DFT-HSE06 predicts that LiGaS2 (space group #122) has a theoretical energy gap of 4.3 eV. When LiGaS2 (Pna21) is measured, the band gap is 3.93 eV (300 K, optical absorption).

DFT-PBEsol gives CsKSe (space group #166) (remark: without LO-TO splitting) a highest Γ-point phonon frequency of 128 cm⁻¹.

DFT-HSE06 predicts that Hf3TaO (space group Pm-3m) (+1.5% uniaxial strain along [110]) has a D(E) averaged from about 0.2 eV below to about 0.2 eV above E_F of 0.347 states/eV per atom, an E_strain of 3.215 meV atom⁻¹ and a longitudinal stress in uniaxial tension (+) or compression (−) of 3.868 GPa.

DFT-PBEsol predicts that BaCaPtGa (space group R3m) (remark: without LO-TO splitting) has a highest Γ-point phonon frequency of 198 cm⁻¹.